DFT results

With PW91, we obtain for an isolated sheet of CdI2-type MgI2 in #164 (3-layer slab) (remark: doubtful: the result may have an error that comes from the set-up or the analysis) an electron effective mass m* of 0.41 mₑ. Calculations on As substituting for Se in 1T-SnSSe (with 16.7% arsenic) with HSE06 (remark: doubtful) yield a total magnetization of the cell of 0.000 Bohr magnetons and a highest spin magnetic moment among all atomic sites of 0.000 Bohr magnetons. Calculations on Si4C3Ge in Pmm2 with PBEsol yield a density of states within about 0.4 eV of the Fermi energy of 0.114 states/eV per atom. Experimentally, Fe0.5Ni0.5 (alloy, Fm-3m) has an ordered moment of 2.6 μB (for Fe, neutron diffraction and magnetometry). With r2SCAN, we obtain for tetrataenite (NiFe) a density of states within about 0.4 eV of the Fermi energy of 0.614 states/eV per atom, a spin polarization near the Fermi level of -58.17 % and a highest spin magnetic moment among all atomic sites of 2.957 Bohr magnetons. With PBEsol, we obtain for Ni substituting for Co (12-fold site) in VWCo2Si2 in Pmc21 (25% Ni) a lattice parameter a of 3.538 Å, a lattice parameter b of 6.831 Å, a length of lattice vector c of 5.969 Å, an average bond length at the dopant site (12 nearest neighbors) of 2.578 Å and a relative change in volume per atom of 0.417 %. Calculations on a (110)-oriented CsCl-type CoAl surface (5.9-Å-thick slab) with LDA yield an avg. NN distance r_NN of 2.388 Å, a film thickness measured between the outermost atomic centers of 4.120 Å and a minimum interatomic distance of 2.352 Å. Calculations on a (001) thin film of AlN (thickness ≈ 10 Å, In substituted for the outermost Al) with LDA yield a VBM depth below vacuum of 2.3 eV. With PBE, we obtain for Si substituting for Ga (site 2 of 4) in In3Ga4AlP8 in #6 (1 of 8 replaced) a lattice parameter a of 7.006 Å, a lattice parameter b of 4.001 Å, a length of lattice vector c of 13.22 Å, an average bond length at the dopant site (4 nearest neighbors) of 2.330 Å and a relative change in volume per atom of -0.144 %. Calculations on the (100) surface of ZrTi4N5 in C2/m (4.4 Å film) with PBEsol yield an avg. NN distance r_NN of 1.932 Å, a film thickness measured between the outermost atomic centers of 3.256 Å and a minimum interatomic distance of 1.880 Å. Experiment gives Cu (Fm-3m) a mean surface energy of 1.65 J/m² (solid-vapor). Calculations on the (0001) surface of hcp Cu in P63/mmc (8.4 Å film) with PET-OMat-S (machine-learned potential) yield an E_surf of 1.4 J/m^2. With MACE-MPA-0 (machine-learned potential), we obtain for Ca2MgNi3H9 in #164 an isotropic aggregate V_S of 3.657 km/s and a Debye temperature (elastic) of 595.6 K. With AM05, we obtain for a (010)-oriented SnGe4Si surface in #44 (film thickness: 4.1 Å, termination: H) (remark: doubtful) a computed band-gap energy of 0.0 eV. With r2SCAN, we obtain for neutral H in an interstitial position in Zn3Al2SnO8 in #8 (cell size N_atoms = 28) a maximum host-atom displacement of 0.432 Å. Calculations on a sheet of Sn3Se4S2 in P-1 (1 layer) with PBE+D3(BJ) yield an enthalpy of formation of -0.3 eV/atom. With PBE+D3(BJ), we obtain for S substituting for N (next to 3 Si) in Ge3Si3N8 in #146 (1 of 16 replaced) a computed largest E_g near the Fermi energy of 2.061 eV and a computed ε(lowest unoccupied) − ε(highest occupied) of 0.000 eV. With r²SCAN+D4, we obtain for an isolated sheet of brucite (MgH2O2) (5-layer slab) a computed lowest direct band-gap energy E_dir of 4.132 eV. With r2SCAN, we obtain for Ga substituting for Si in PdSi in #198 (1 of 16 replaced) a substitution energy of -0.9 eV. With PET-OMat-S (machine-learned potential), we obtain for a neutral vacant Ni site in PdNiAs in #157 (27-site supercell, all Δμ = 0 relative to the elemental phases) a formation enthalpy of 0.4 eV. With PBEsol, we obtain for a (010)-oriented Co4HfZrSi4 surface in #12 (5.5-Å-thick slab) an E_surf of 2.9 J/m^2. Calculations on a neutral Zr vacancy (site 1 of 2) in HfZr2TiO8 in Pm (24-atom cell, from the pure elements) with MACE-MPA-0 (machine-learned potential) yield a formation enthalpy of 13.8 eV. Calculations on the (11-20) surface of Al2NP in R3m (5.2 Å film) with HSE06 yield a VBM depth below vacuum of 5.7 eV. Experiment gives ZnS (cubic, F-43m) an electron affinity of 3.9 eV (298 K). Calculations on a (10-10)-oriented wurtzite ZnS surface in #186 (16.7-Å-thick slab) with WC yield a CBM depth below vacuum of 4.1 eV. With PBE+D4, we obtain for Cs2BrI in P4/mmm an average volume per atom of 45 Å^3/atom. Experimentally, BaWO4 (I41/a) has a = 5.64, c = 12.689 Å (tetragonal) and a density of 6.4 g/cm³ (tetragonal). Calculations on scheelite-type BaWO4 with PBE yield a lattice parameter a of 5.714 Å, a length of lattice vector c of 12.94 Å, a mass per unit volume of 6.059 g/cc, an avg. NN distance r_NN of 1.969 Å and a minimum interatomic distance of 1.805 Å. Experimentally, GaAlO3 (alloy, R-3c) has a band gap of 6.45 eV (film, XPS energy-loss onset). With PBEsol, we obtain for GaAlO3 in #155 a computed band-gap energy of 4.0 eV. Calculations on W4Mo3 in #139 with r2SCAN yield a lattice parameter a of 3.161 Å and a length of lattice vector c of 22.12 Å. When Sr2ZnMoO6 (I4/m) is measured, the band gap is 2.7 eV (powder, diffuse reflectance). Calculations on double perovskite Sr2ZnMoO6 in #87 with HSE06+D3(BJ) yield a computed largest E_g near the Fermi energy of 3.645 eV and a computed ε(lowest unoccupied) − ε(highest occupied) of 3.645 eV. With PBEsol, we obtain for a (010)-oriented Hf2TiC3 surface in #65 (20.3-Å-thick slab) an avg. NN distance r_NN of 2.213 Å, a film thickness measured between the outermost atomic centers of 18.11 Å and a minimum interatomic distance of 2.094 Å. Calculations on GaB5P3As3 in #156 with LAK yield a density of states within about 0.4 eV of the Fermi energy of 0.099 states/eV per atom. Calculations on a (110) thin film of InSb (thickness ≈ 9 Å, P substituted for the outermost Sb) with PBE yield a VBM depth below vacuum of 4.9 eV. With SevenNet-0 (machine-learned potential), we obtain for Na2MgC2O6 in #148 an enthalpy of formation of -1.9 eV/atom. With PBE, we obtain for W3MoTe7Se in Pm (remark: doubtful: it includes the strain energy of another functional's geometry) an enthalpy of formation of -0.1 eV/atom.